| crystal | symmetry | system | functional | remark | result | observed |
|---|---|---|---|---|---|---|
| AgCuCl2 | R-3m, No. 166 | - | DFT-PBE | - | cell volume per atom 19.3 Å^3/atom | - |
| Ti3Nb2Ru5 | P2/m, No. 10 | uniaxial [100] strain of +0.8% | DFT-PBEsol | - | cell volume per atom 14.7 Å^3/atom | - |
| beta-FeSe | P4/nmm | - | r²SCAN+rVV10 | doubtful: the cells may be in different spin or electronic states, so their differences needn't come from the stated change | cell volume per atom 18.1 Å^3/atom | volume 19.66 Å³/atom (295 K, diffraction) |
| Mg3Sn | Pm-3m | - | DFT-PBE | - | cell volume per atom 22.8 Å^3/atom | - |
| NbZrO4 | P-4m2 | -1.5% biaxial strain in the (110) plane | MACE-MPA-0 (machine-learned potential) | - | E_strained − E_unstrained 6.137 meV atom⁻¹; average of the two in-plane principal stresses (tension taken as positive) -5.960 GPa | - |
| ZnGeN2 | P-6m2, No. 187 | cell parameters taken from ZnSiN2 | r²SCAN+rVV10 | - | near-Fermi-level density of states (DOS, window half-width ≈ 0.2 eV) 0.345 states/eV per atom; mean magnitude of the group velocity on the Fermi surface 3.318 10⁵ m/s | - |
| SnSi2Ge3 | C222 | +2% biaxial strain in the (001) plane | DFT-PBEsol | - | computed bandgap 0.19 eV | - |
| SiGe | P-6m2 | +1.6% biaxial strain in the (10-10) plane | Tersoff (force field) | - | lowest zone-center optical phonon frequency (negative if imaginary) 84.15 cm-1 | - |
| SrHfO3 | R3m, No. 160 | - | DFT-HSE06 | - | computed bandgap 5.27 eV | SrHfO3 (cubic perovskite, Pm-3m): band gap 6.1 eV |
| LiCuO | Cmme, No. 67 | - | DFT (LDA) | - | mh* (harmonic average over directions) 0.851 m_0 | - |
| Mg3ZnS4 | Pm-3m, No. 221 | (001) biaxial strain, ε = -0.75% | LDA (VWN) | - | computed bandgap 0.00 eV | - |
| anatase-type ZrO2 | I41/amd | - | GW (G₀W₀@PBEsol) | - | computed bandgap 5.74 eV | ZrO2 (phase not stated): band gap 5.8 eV |
| GaSe | - | sheet, +1% biaxial strain in its plane | DFT-PBEsol | - | ionisation energy 5.83 eV | - |
| AgCuAl | P3m1, No. 156 | [1-100]–[11-20] shear strain: +6.75% | MS2 | - | mean magnitude of the group velocity on the Fermi surface 9.197 10⁵ m/s | - |
| HgSnCO | R3m, No. 160 | [1-100]–[0001] shear strain: +5.4% | PBE+D3 | - | E_strained − E_unstrained 5.489 meV atom⁻¹; τ 1.794 GPa | - |
| H2O | P42nm, No. 102 | - | DFT (LDA) | - | computed Eg (direct) 5.861 eV | H2O (ice, P63/mmc): optical gap 7.4 eV (ultraviolet absorption edge) |
| Pd2Ni2SiGe3 | Pm, No. 6 | (001) biaxial strain, ε = +3% | PW91 | - | near-Fermi-level density of states (DOS, window half-width ≈ 0.2 eV) 0.323 states/eV per atom; E_strained − E_unstrained 12.28 meV atom⁻¹; average of the two in-plane principal stresses (tension taken as positive) 4.392 GPa | - |
| HfSnS2Se2 | P3m1 | -3% biaxial strain in the (0001) plane | DFT-PBEsol | - | electron effective mass 0.39 m_0 | - |
| MgB2F8 | P-3m1, No. 164 | - | PBEsol+D3(BJ) | doubtful | mh* (harmonic average over directions) 7.468 m_0 | - |
| Mg2AsBr | R3m | - | DFT (LDA) | - | E_form -0.81 eV/atom | - |
| CsKPdF6 | F-43m, No. 216 | - | DFT (LDA) | - | E_form -2.31 eV/atom | - |
| Ga5AlP6 | Cm, No. 8 | (001) biaxial strain, ε = +4.5% | HSE06@PBE | - | computed Eg (direct) 1.622 eV | - |
| TiAsCl | P3m1, No. 156 | under biaxial strain of +1% in the (0001) plane, other dimensions fixed | DFT (LDA) | without LO-TO splitting | maximum zone-center phonon frequency (no LO-TO splitting) 326 cm-1 | - |
| HfTiZr2O8 | I-42m, No. 121 | - | DFT-PBEsol | - | cell volume per atom 10.8 Å^3/atom | - |
| Al3NPAs | P3m1, No. 156 | cell parameters taken from Ga3NPAs | DFT (LDA) | - | average nearest-neighbor distance 2.152 Å; mean radius of the first coordination shell around the aluminum site 2.239 Å | - |
| 18H-SiC | - | (11-20) biaxial strain, ε = +1% | DFT-PBEsol | - | (11-20) out-of-plane strain -0.322 % | - |
| Hf2ZrN2 | R3m | - | DFT-r2SCAN | - | computed bandgap 0.00 eV | - |
| Pd3Hg | Pm-3m, No. 221 | - | revPBE | - | cell volume per atom 17.0 Å^3/atom | - |
| CdZnSSe | P3m1, No. 156 | cell parameters taken from HgZnSSe | MACE-MPA-0 (machine-learned potential) | without LO-TO splitting | maximum zone-center phonon frequency (no LO-TO splitting) 252 cm-1 | - |
| InLiO | P4/mmm, No. 123 | - | DFT-PBE | - | E_form -1.12 eV/atom | - |
| vacancy-ordered double perovskite K2PtBr6 | Fm-3m, No. 225 | (001) biaxial strain, ε = +3% | DFT-PBEsol | - | cell volume per atom 29.2 Å^3/atom | unstrained K2PtBr6 (Fm-3m): volume 30.80 Å³/atom (diffraction) |
| tetragonal PbTiO3 | P4mm | +1.5% uniaxial strain along [110] | GLLB-SC | - | mh* (harmonic average over directions) 0.694 m_0 | - |